Computed values

| Formula | Space group | System | Method | Remark | Result | expt. |
|---|---|---|---|---|---|---|
| wurtzite ZnO | P6_3mc | uniaxial strain ∥ [1-100]: +1.6%, transverse dimensions constant | PBE | - | lowest zone-centre optic mode frequency (negative when imaginary) 92.10 cm⁻¹ | - |
| AlInN2 | R-3m | - | PBEsol | without LO-TO splitting | highest Γ-point phonon frequency 607 cm⁻¹ | - |
| SnGeSi2O8 | P1 | - | PET-OMat-S (machine-learned potential) | - | volume 17.6 Å^3/atom | - |
| ZrPtP2Cl2 | Pm | - | SevenNet-l3i5+D3(BJ) (machine-learned potential) | doubtful: it relaxed to a cell whose proportions differ from the given one's by over 8% | E_f -0.93 eV/atom | - |
| lepidocrocite (HFeO2) | Cmcm | at 10 GPa | r2SCAN | not the ground state; doubtful: the cell's symmetry or starting geometry may have kept it from a lower structure | unit cell dimension b 11.36 angstrom; D_calc 4.468 g/cc; average nearest-neighbour interatomic distance 1.579 angstrom; ΔV/V0 -5.763 % | HFeO2 (Cmcm): a = 3.06, b = 12.51, c = 3.87 Å (diffraction, on the paper's own axes); HFeO2 (lepidocrocite, Cmcm) at ambient pressure: density 4 g/cm³ (specific gravity of mineral) |
| rhombohedral HfZr2WCl12 | R-3m | - | LDA | - | lattice parameter a 6.848 angstrom; unit cell dimension c 33.45 angstrom; D_calc 3.558 g/cc; average nearest-neighbour interatomic distance 2.385 angstrom | - |
| rhombohedral ordered Sn1.5Ge1.5N4 | R3 | - | rev-vdW-DF2 | doubtful: it includes the strain energy of another functional's geometry | E_f 0.19 eV/atom | - |
| tetragonal MoIrO6 | P4/mmm | - | optB88-vdW | - | D(EF) 0.373 states/eV per atom | - |